DFT results

| compound | symmetry | case | experiment | functional | remark | result |
|---|---|---|---|---|---|---|
| FePPd | P4/nmm, tetragonal | - | - | r²SCAN | - | heat of formation -0.39 eV atom⁻¹ |
| Mg2Ge | P4/nmm | - | - | HSE12s | - | mean density of states in a window of roughly ±0.2 eV centred on EF 0.228 states/eV per atom |
| CdCl6NaRbSn | R3, rhombohedral | - | - | r²SCAN+rVV10 | - | mean atomic volume 28.1 Å3/atom |
| Al2InP2Sb | Cm, monoclinic | -1.2% uniaxial strain parallel to [100] | - | r²SCAN | - | lattice parameter a 13.43 Å; b 4.136 Å; cell parameter along the c axis 5.858 Å; density ρ 3.959 g/cm^3; mean NN distance 2.436 Å; minimum first-shell distance around Sb 2.623 Å |
| Ti3Rh | Fm-3m | - | - | HSEsol | not the ground state | mean density of states in a window of roughly ±0.2 eV centred on EF 0.351 states/eV per atom; DOS spin polarization near EF -56.19 %; G_VRH 78.65 GPa; Young's modulus (Voigt–Reuss–Hill average) 203.5 GPa; elastic modulus C11 298.8 GPa; elastic modulus C12 97.47 GPa |
| HfZr3O8 | P1 | - | - | r²SCAN | - | density ρ 6.841 g/cm^3; mean NN distance 2.084 Å; lattice parameter a 5.144 Å; b 5.215 Å; cell parameter along the c axis 5.321 Å; average distance from Hf to its 7 nearest neighbors 2.148 Å |
| Cd3Hg2S6Zn | P3m1, trigonal | - | - | PBEsol | - | mean atomic volume 24.0 Å3/atom |
| KLi2P | R3m | - | - | PET-OMat-S (machine-learned potential) | without LO-TO splitting | ω_max(Γ) 457 1/cm |
| BiInO2Sc | I4mm, tetragonal | (001) biaxial strain, ε = +1.2% | - | PBEsol | - | mean atomic volume 18.2 Å3/atom |
| Al2CO | R-3m, rhombohedral | - | - | TPSS | - | mh* (harmonic average over directions) 0.617 m_0 |
| AuH2Rb | R-3m, rhombohedral | - | - | PBEsol | without LO-TO splitting | ω_max(Γ) 2068 1/cm |
| AlNi2Ti | I4/mmm, tetragonal | - | AlNi2Ti (Heusler, Fm-3m): band gap = 0 eV (a metal, no gap) | HSE06 | - | calculated E_gap 0.00 eV |
| Ag2CuTaTe4 | P-42m, tetragonal | - | - | PBEsol | - | mean long-wavelength refractive index 2.881 |
| AlInMn2 | P4/mmm, tetragonal | with the lattice vectors of Mn2InGa | - | HSE06 | - | mean density of states in a window of roughly ±0.2 eV centred on EF 0.363 states/eV per atom; DOS spin polarization near EF -16.11 %; highest spin moment of any atom 4.314 μB |
| L12 CoNi3 | Pm-3m, cubic | (001) biaxial strain, ε = +1.6% | unstrained CoNi3 (Fm-3m): ordered moment = 1.9 μB (for Co, neutron diffraction) | r²SCAN+rVV10 | doubtful: the cells may be in different spin or electronic states, so their differences needn't come from the stated change | mean density of states in a window of roughly ±0.2 eV centred on EF 1.114 states/eV per atom; avg. Fermi velocity vF 2.779 10⁵ m/s; DOS spin polarization near EF -76.36 %; highest spin moment of any atom 2.042 μB; energy relative to the unstrained structure 0.554 meV per atom; average in-plane stress (tensile positive) 0.568 GPa |
| AlGa2In | P4/mmm, tetragonal | - | - | WC | - | mean density of states in a window of roughly ±0.2 eV centred on EF 0.431 states/eV per atom |
| C2N2Nb3V | P3m1, trigonal | - | - | BEEF-vdW | - | mean density of states in a window of roughly ±0.2 eV centred on EF 0.622 states/eV per atom |
| F6InSbV | P3, trigonal | (0001) biaxial strain, ε = +2% | - | PBEsol+DMFT | - | maximum long-time d-shell magnetic moment in the paramagnetic phase 2.970 μB; maximum short-time (τ = 0) d-shell moment 3.004 μB |
| hexagonal GaInO3 | - | -0.75% uniaxial strain parallel to [11-20] | unstrained GaInO3 (P63/mmc): volume = 11.42 Å³/atom (diffraction) | PET-OMat-S (machine-learned potential) | - | mean atomic volume 12.0 Å3/atom |
| monoclinic BaCO3 | P2_1/m, monoclinic | - | - | B3PW91 | - | calculated E_gap 6.62 eV |
| Ca2GaO6Sb | C2/m, monoclinic | - | - | HSE06 | - | heat of formation -2.28 eV atom⁻¹ |
| Ba3SeTe2 | P-3m1, trigonal | - | - | PET-MAD-S 1.6 (machine-learned potential) | - | average lattice thermal conductivity at 300 K 3.913 W m-1 K-1; κL perpendicular to c at 300 K 3.883 W m-1 K-1; c-axis component of the lattice thermal conductivity tensor at 300 K 3.971 W m-1 K-1; directionally averaged lattice thermal conductivity at 300 K without isotope scattering 3.974 W m-1 K-1 |
| PdSbSr | P6_3/mmc, hexagonal | - | - | LDA | - | mean density of states in a window of roughly ±0.2 eV centred on EF 0.821 states/eV per atom |
| Sr2Mg3O5 | Immm | +1.6% uniaxial strain along [001] | - | HISS | - | minimum optical phonon frequency ω_min at the Γ point (imaginary modes negative) -90.75 1/cm |
| GePdPtSi | Pmn2_1, orthorhombic | - | - | vdW-DF-C09 | doubtful: it includes the strain energy of another functional's geometry | heat of formation -0.53 eV atom⁻¹ |
| L12 AlTi3 | - | - | - | WC | - | mean density of states in a window of roughly ±0.2 eV centred on EF 1.012 states/eV per atom |
| AgBaPdSr | Amm2, orthorhombic | (001) biaxial strain, ε = -1% | - | HSE06 | without LO-TO splitting | ω_max(Γ) 119 1/cm |
| IrSb | P63/mmc | - | - | LDA | - | heat of formation -0.18 eV atom⁻¹ |
| AsCa2Cs2Sb | P4mm, tetragonal | - | - | PBEsol+D3(BJ) | - | heat of formation -0.88 eV atom⁻¹ |
| MgAcGeBr | R-3m | at 0.5 GPa | - | HSE06+D3(BJ) | - | minimum optical phonon frequency ω_min at the Γ point (imaginary modes negative) 39.09 1/cm |
| InN6Sc2Y3 | C2/m, monoclinic | - | - | DD-PBE0 | - | calculated E_gap 1.43 eV |
| AgNCO | Cmcm | - | - | r²SCAN+D4 | - | mean atomic volume 14.8 Å3/atom |